Calculated properties

| crystal | space group | case | method | remark | result | observed |
|---|---|---|---|---|---|---|
| 1T-HfSe2 | - | isolated sheet, 2-layer | rev-vdW-DF2 | - | ionisation energy 5.64 eV | - |
| Hf4IrSi8Ti2Zr | Pm | Na on the Hf site (Na_Hf) (site 3 of 4), 25% Na doping | LDA | - | near-Fermi-level density of states (DOS, window half-width ≈ 0.4 eV) 0.408 states/eV per atom | - |
| AlGaN2 | Pmc21 | Zn on the Al site (Zn_Al), 1/8 substitution | PBE | doubtful: the moment doesn't fit the electron count, so bands are partly filled on this k-mesh | net magnetic moment of the simulation cell (spin only) 0.760 μ_B; maximum spin magnetic moment on a single atom 0.084 μ_B | - |
| beta-MgPd3 | - | - | LDA | doubtful: it includes the strain energy of another functional's geometry | ΔE_f -0.47 eV per atom | - |
| Ni3Fe | - | (111) film, about 10 Å thick, with Pd for the outermost Ni | PBE | - | E_vac − E_F 5.05 eV | - |
| S3SeTeZn5 | Imm2 | - | PBEsol | - | electron effective mass 0.13 m₀ | - |
| AsO6PbSb | P312 | - | AM05 | doubtful: it includes the strain energy of another functional's geometry | alloy formation enthalpy from the P-31m parent compounds PbSb2O6 and PbAs2O6 14.35 meV per atom | - |
| gamma′-Co3Ti | - | (111) face, thickness t = 8.2 Å | PBE | - | net magnetization 0.72 μB/atom | - |
| Pb6S5Se | C2/m | - | HSE06 | - | theoretical band-gap energy 0.97 eV | - |
| B1 CHf | - | Sc on the Hf site (Sc_Hf), 1/16 substitution | PBE | - | near-Fermi-level density of states (DOS, window half-width ≈ 0.4 eV) 0.147 states/eV per atom | - |
| NbTi3 | I4/mmm | (100) face, thickness t = 7.8 Å | PBEsol | - | mean nearest-neighbor separation 2.683 Å; film thickness (nucleus to nucleus) 5.707 Å; minimum distance between any two atoms 2.639 Å | - |
| CdCl2 | R-3m | sheet, 1 layer | PBE+D3(BJ) | - | mean nearest-neighbor separation 2.659 Å; thickness between the outermost atoms 2.929 Å; unit cell dimension a 3.844 Å | - |
| HfO8Si3 | C2 | N on the O site (N_O) (site 1 of 4), 1/16 substitution | PBEsol | - | d_avg (doped site to nearest atom) 1.707 Å; ΔV/V (per-atom volumes) 1.272 % | - |
| FeB-type HfSi | Pnma | - | PBE | - | atomic volume 17.1 Å3/atom | volume 16.97 Å³/atom (diffraction) |
| As2GaIn2Sb | P3m1 | - | SevenNet-l3i5 (machine-learned potential) | - | ΔE_f -0.22 eV per atom | - |
| tetragonal AgInS2 | - | (110) face, thickness t = 6.3 Å | PBE | - | mean nearest-neighbor separation 2.453 Å; film thickness (nucleus to nucleus) 4.818 Å; minimum distance between any two atoms 2.396 Å | - |
| CHfNZr | P4/mmm | (110) face, thickness t = 9.2 Å | PBEsol | - | surface energy 1.64 J m⁻² | - |
| arsenopyrite-type CoSb2 | - | (001) face, thickness t = 11.5 Å | LDA | doubtful | E_vac − E_F 4.64 eV | - |
| C5Hf2Ta3 | Immm | (010) face, thickness t = 4.5 Å | WC | doubtful: it includes the strain energy of another functional's geometry | surface energy 2.13 J m⁻² | - |
| O4ScTa | I41md | - | PBE | doubtful: it includes the strain energy of another functional's geometry | ΔE_f -3.24 eV per atom | - |
| GeS2Sb2Te2 | R3m | - | optB88-vdW | doubtful: the gap is so narrow that the bands may be crossed or inverted | theoretical band-gap energy 0.08 eV | - |
| CaF4Pb | P21/m | (010) face, thickness t = 3.8 Å | HSE06@PBE | - | theoretical min. direct gap 6.500 eV | - |
| GeSn | Fmmm | (100) face, thickness t = 5.5 Å | r²SCAN+SOC | - | E_vac − E_F 4.13 eV | - |
| B2 CsH | - | (110) face, thickness t = 5.4 Å | PBE+D3(BJ) | - | EA 0.67 eV | - |